The (010) surface of InGa2Al3As6 [Cm] (6.1 Å film) was studied in HSE06@PBE, where its ionisation energy equals 5.58 eV.
Within DFT-HSE06, a 2D sheet of ordered GeS₀.₅Se₀.₅ is found to have an ionisation energy of 4.93 eV.
Within DFT-r2SCAN, InSb-I (110) (14.1 Å thick film) is found to have an ionisation energy of 4.74 eV. In experiments on it, the ionisation energy is 4.84 eV (single crystal, (110) face, 1x1 surface).
Within PBE+D3(BJ), a 2D sheet of CrI₃ [P3₁12] (1 layer thick) is found to have an ionisation energy of 5.67 eV.
O3-NaCoO₂ (112̄0) [R3̄m] (10.1 Å thick film) was studied in r2SCAN+rVV10, where its ionisation energy equals 3.68 eV.
Within PBE+D3, alpha-CuInSe₂ (110) (4.2 Å thick film) is found to have an ionisation energy of 5.24 eV. As measured, CuInSe2 (I-42d) has an ionisation energy of 5.65 eV (single crystal, (011) face, photoelectron spectroscopy).
Within optB88-vdW, TlBiSeTe (112̄0) [R3m] (4.4 Å thick film) is found to have an ionisation energy of 4.93 eV.
Within DFT (LDA), the (110) surface of SnSiO4 [C2221] (15.8 Å film) is found to have an ionisation energy of 8.58 eV.